- orthorhombic PdNi$_3$ (Cmmm): PET-OMat-S (machine-learned potential) lowest optical phonon at the zone centre (negative if imaginary) 106.9 cm⁻¹
- trigonal Ga$_5$InN$_6$ (P3m1): PBE+D3 hole mass (harmonic mean over directions) 0.538 m_e
- nickel(II) telluride (NiTe), freestanding sheet, on the lattice of CuTe: GGA-PBEsol mean distance to the nearest neighbour 2.498 Å, height between the outermost atoms 3.529 Å, mean distance from the Ni site to its 8 nearest neighbours 2.550 Å
- monoclinic Ga$_6$AsSb$_5$ (Cm): DFT-LDA (remark: doubtful: it includes the strain energy of another functional's geometry) energy of formation -0.1 eV per atom
- Ge3Si2C (P3m1): AM05 density of states within about 0.2 eV of the Fermi level 0.088 states/eV per atom
- Cd2HgSeTe2 (P3m1): GGA-PBEsol (remark: without LO-TO splitting) top optical phonon 165 cm⁻¹
- hexagonal Ta$_9$Co$_2$S$_6$ (P$\bar{6}$2m), +1.5% biaxial strain in the (0001) plane: SevenNet-0 (machine-learned potential) energy relative to the unstrained cell 2.059 meV/atom, mean in-plane stress, positive in tension 1.221 GPa
- rhombohedral SnGeCO (R3m): MACE-MPA-0 (machine-learned potential) volume 16 Å³ per atom
- filled skutterudite LaFe$_4$P$_{12}$, -1.6% uniaxial strain along [111]: GGA-PBE lattice constant a 7.822 Å, density 5.094 g/cm³, mean distance to the nearest neighbour 2.289 Å, shortest distance from P to its first shell of neighbours 2.239 Å, longest distance from P to its first shell of neighbours 2.376 Å, mean transverse strain 0.335 % [lab value: unstrained LaFe4P12 (Im-3): density = 5.08 g/cm³ (X-ray density, X-ray diffraction); unstrained LaFe4P12 (filled skutterudite, Im-3): a = 7.832 Å]
- cubic Ba$_2$ZrSnO$_6$ (Fm$\bar{3}$m), at 6 GPa: GGA-PBEsol calculated band gap 4.6 eV [lab value: BaZr0.5Sn0.5O3 (alloy, Pm-3m) at ambient pressure: band gap = 4.2 eV (UV-vis diffuse reflectance at room temperature)]
- CdMg2ZnO4 (Pm), +2.25% shear strain between [010] and [001]: GGA-PBEsol mean electron mass 0.24 electron masses
- trigonal MoNiCu (P3m1), on the lattice of CoNiCu: DFT-LDA density of states within about 0.2 eV of the Fermi level 0.927 states/eV per atom, mean Fermi velocity 4.503 10⁵ m/s
- Ta2TiVC4 (C2/m), +1% uniaxial strain along [010]: PET-MAD-S 1.6 (machine-learned potential) volume 10 Å³ per atom
- trigonal BaCdSnH$_2$ (P3m1): MACE-MPA-0 (machine-learned potential) lowest optical phonon at the zone centre (negative if imaginary) 68.90 cm⁻¹
- tetragonal potassium nickel trifluoride (KNiF$_3$) (I4/mcm): GGA-PBEsol (remark: not the ground state) net moment 0.4 μB per atom
- orthorhombic FeCoPt (Imm2), +1% uniaxial strain along [010]: GGA-PBEsol density of states within about 0.2 eV of the Fermi level 1.125 states/eV per atom, mean Fermi velocity 2.753 10⁵ m/s, spin polarisation near the Fermi level -63.25 %, largest spin moment on one atom 2.699 μB, energy relative to the unstrained cell 0.448 meV/atom, uniaxial stress, positive in tension 1.168 GPa